First-principles data

Al₂CuCo₂ (R3̄m) by PET-OMat-S (machine-learned potential) (remark: without LO-TO splitting) -> highest zone-center phonon frequency 367 cm⁻¹
NiPtFeMn (Pmmm), +1.6% biaxial strain in the (010) plane by SevenNet-l3i5 (machine-learned potential) -> energy relative to the unstrained cell 3.943 meV/atom, mean in-plane stress, positive in tension 3.015 GPa
TaTiSi₂ (P4/mmm) by r2SCAN meta-GGA -> calculated band gap 0.00 eV
ordered In₀.₆Ga₀.₄Sb (Cm) by r2SCAN meta-GGA -> formation energy -0.23 eV per atom
hexagonal La₂O₂S, -1.2% biaxial strain in the (11-20) plane by DFT (PBEsol) -> calculated smallest direct gap 3.216 eV
GeSe, free-standing 2D crystal, +1.5% biaxial strain in its plane by r2SCAN+rVV10 -> electron affinity 3.51 eV
ordered Si₀.₅Ge₀.₅ (Imm2), +1% biaxial strain in the (001) plane by SevenNet-0 (machine-learned potential) (remark: without LO-TO splitting) -> highest zone-center phonon frequency 384 cm⁻¹ [measured: Si0.5Ge0.5 (diamond-type random alloy, Fd-3m): highest zone-centre phonon = 490 cm⁻¹ (film, 300 K, Raman scattering)]
Ti₃VSi₂Ge₂ (Pm), -2.4% biaxial strain in the (010) plane by r2SCAN meta-GGA -> lattice constant a 4.865 Å, lattice constant b 3.731 Å, lattice constant c 6.390 Å, density 5.669 g/cm³, mean distance to the nearest neighbour 2.468 Å, shortest distance from Ge to its first shell of neighbours 2.480 Å
AgW₃ (P2/m), -3% uniaxial strain along [010] by DFT (PBEsol) -> density of states within about 0.2 eV of the Fermi level 0.621 states/eV per atom
Ge₂InSbTe₅ (P3m1), -1.5% uniaxial strain along [1-100] by rVV10 -> calculated band gap 0.00 eV
Co2FeNbO6 (P21/c) by PBE+U -> net magnetic moment 0.10 μB per atom
ZrTiS4 (P21) by DFT (PBE) -> density 3.804 g/cm³, mean distance to the nearest neighbour 2.451 Å, lattice constant a 6.038 Å, lattice constant b 6.205 Å, lattice constant c 6.315 Å, β of the conventional cell 99.41 °